compound & symmetry & case & functional & remark & bulk modulus [GPa] & measured \\
\hline
Ti4Ni4GeSi3 & Pm & - & MACE-MPA-0 (machine-learned potential) & - & 160 & - \\
tetragonal GaSnTe$_2$ & P4/mmm & - & PET-OMat-S (machine-learned potential) & - & 44 & - \\
trigonal ordered In$_{0.5}$Al$_{0.5}$N & P3m1 & - & PBEsol+D3(BJ) & - & 163 & - \\
zinc-blende beryllium sulfide & - & - & PBEsol & - & 97 & bulk modulus = 105 GPa \\
trigonal Bi$_2$GeSb$_2$Te$_7$ & P-3m1 & - & LDA & - & 44 & - \\
Mn3Ga & Pm-3n & - & SevenNet-l3i5 (machine-learned potential) & not the ground state & 221 & - \\
MgCd2ZnO4 & P3m1 & - & PBE & - & 101 & - \\
rhombohedral ordered AlSe$_{0.5}$S$_{0.5}$ & R3m & - & SevenNet-l3i5+D3(BJ) (machine-learned potential) & - & 27 & - \\
hexagonal CN$_2$Nb$_2$V & P-6m2 & - & MACE-MPA-0 (machine-learned potential) & - & 286 & - \\
In2AlAs3 & P3m1 & - & PBEsol & - & 61 & - \\
triclinic ordered K$_{0.5}$Na$_{3.5}$B$_2$O$_5$ & P1 & - & MACE-MPA-0 (machine-learned potential) & - & 46 & - \\
monoclinic Se$_2$TaTe$_2$Ti & Pm & - & MACE-MPA-0 (machine-learned potential) & - & 19 & - \\
wurtzite mercury telluride & P6$_3$mc & started as wurtzite & PBEsol & - & 42 & HgTe (zincblende, F-43m): bulk modulus = 43 GPa \\
trigonal BiCs$_4$F$_{12}$Ta & P-3m1 & - & SevenNet-0+D3(BJ) (machine-learned potential) & - & 13 & - \\
open-framework silicon (Si24) & Cmcm & - & vdW-DF-C09 & - & 79 & bulk modulus = 91 GPa (powder, synchrotron X-ray diffraction in a diamond anvil cell) \\
InAl3Sb2As2 & Amm2 & on the lattice of GaAl3Sb2As2 & PBEsol & - & 72 & - \\